Calculated properties

crystal  symmetry  case  experiment  functional  volume [Å³/atom]
TiTaC2  P2/m, No. 10  under uniaxial strain of +1.5% in the [001] direction  -  DFT-r2SCAN  10.8
ordered Ge0.5Si0.5O2  C2/m, No. 12  -  -  MACE-MPA-0 (machine-learned potential)  8.9
lanthanum chloride (LaCl3)  Fm-3m, No. 225  -  -  DFT-PBE  23.0
BN  Fmm2  +2% uniaxial strain along [010]  unstrained BN (F-43m): volume = 5.91 Å³/atom (diffraction)  rev-vdW-DF2  9.1